PbCs4Cl6 in R-3c
functional: HSE06
calculated minimum direct band gap: 5.19 eV
calculated E_gap with SO coupling: 4.47 eV
calculated direct gap E_g,dir with spin-orbit coupling included: 4.47 eV
experiment: optical gap 4.32 eV (polycrystal, optical absorption), optical gap 4.37 eV (optical absorption)

Rh2MgBiO6 in R3
functional: HSE06
calculated minimum direct band gap: 1.09 eV

U3PaTl3S8 in R-3m
functional: HSE06
calculated minimum direct band gap: 0.69 eV

Ti4Sc2O9 in Cc
functional: HSE06
calculated minimum direct band gap: 2.18 eV

Ti3VSb2P6O24 in R3
functional: HSE06
calculated minimum direct band gap: 0.98 eV
calculated E_gap with SO coupling: 0.96 eV

CeNpS4 in P4/mmm
functional: HSE06
calculated minimum direct band gap: 1.68 eV

gamma-WSr3O6
functional: HSE06
calculated minimum direct band gap: 4.60 eV
calculated E_gap with SO coupling: 4.53 eV
calculated direct gap E_g,dir with spin-orbit coupling included: 4.56 eV

Ni2RbSe3 in R-3m
functional: HSE06
calculated minimum direct band gap: 1.09 eV
calculated E_gap with SO coupling: 0.97 eV